Computed values

At the DFT-PBE level, LaTiNbO6 (C2) shows a formation enthalpy of -3.1 eV/atom.

At the DFT-r2SCAN level, BaIr2P2 (barium iridium phosphide) (P4/nmm, no. 129) shows a formation enthalpy of -0.8 eV/atom.

According to DFT-r2SCAN, NaMoO2 (sodium molybdenum oxide) (C2/m, no. 12) has a mass per unit volume of 5.62 g/cm³, an E_compound − E_competing phases of 133 meV per atom and a cohesive energy of the solid of 4.92 eV/atom.

According to DFT-r2SCAN, ThScMn4 (Cmc21) has a mean atomic volume of 19 A^3/atom.

According to DFT-r2SCAN, K4(CO3)(O2) (P-1, no. 2) has a calculated direct band gap of 2.74 eV.

According to DFT-PBE, Li2ZnSn intermetallic (F-43m, no. 216) has a mass per unit volume of 4.74 g/cm³, an E_compound − E_competing phases of -14 meV per atom, a cohesive energy of the solid of 2.20 eV/atom and a density of states at the Fermi energy of 0.08 per eV per atom.

At the DFT-r2SCAN level, ScVN2 (scandium vanadium nitride) (P63/mmc, no. 194) shows a mass per unit volume of 5.31 g/cm³, an E_compound − E_competing phases of 70 meV per atom and a cohesive energy of the solid of 6.27 eV/atom.

According to a fit to the RPA's screening (on r2SCAN's bands), ZnAlPSe (Pbam, no. 55) has an inverse screening length of 1.21 Å⁻¹.

At the DFT-r2SCAN level, LiEu2N (lithium europium nitride) (R-3m, no. 166) shows a mass per unit volume of 5.33 g/cm³, an E_compound − E_competing phases of 27 meV per atom, a cohesive energy of the solid of 3.34 eV/atom and a density of states at the Fermi energy of 0.86 per eV per atom.

Experiment gives MgSiAs2 (I-42d) an optical gap of 1.83 eV (at an unstated temperature). At the DFT-r2SCAN level, MgSiAs2 (Pna21) shows a calculated direct band gap of 1.97 eV.

In the lab, CaNiSi2O6 (C2/c) shows a bulk modulus of 124 GPa (single crystal, single-crystal X-ray P-V data to 7.76 GPa). At the r2SCAN+U level, CaNiSi2O6 (C2/c, no. 15) shows a bulk modulus B_0 of 124 GPa.

At the PET-OMat, Reuss's bound at 300 K (on a structure that the potential relaxed and DFT didn't) level, MnMo2O7 (manganese molybdenum oxide) (R-3, no. 148) shows a MLFF Reuss bound on the bulk modulus at T = 300 K of 13 GPa.

At the DFT-r2SCAN level, Fe2CrSe4 (iron chromium selenide) (P-1, no. 2) shows a maximum local magnetic moment of 3.42 μ_B, a μ_0M_s of 0.00 T and an energetic preference for ferromagnetism over the lowest-lying alternative ordering of -67 meV per magnetic atom.

At the DFT-PBE level, Sc7As3 (P63mc) shows a formation enthalpy of -0.9 eV/atom.

At the DFT-r2SCAN level, BaCo2Ga4 intermetallic (P4/mmm, no. 123) (spin-unpolarized) shows a mass per unit volume of 6.62 g/cm³, a cohesive energy of the solid of 3.38 eV/atom and a density of states at the Fermi energy of 0.537 per eV per atom.

At the r2SCAN+rVV10 level, Mn2Fe6O11 (manganese iron oxide) (P1, no. 1) shows a formation enthalpy of -1.7 eV/atom.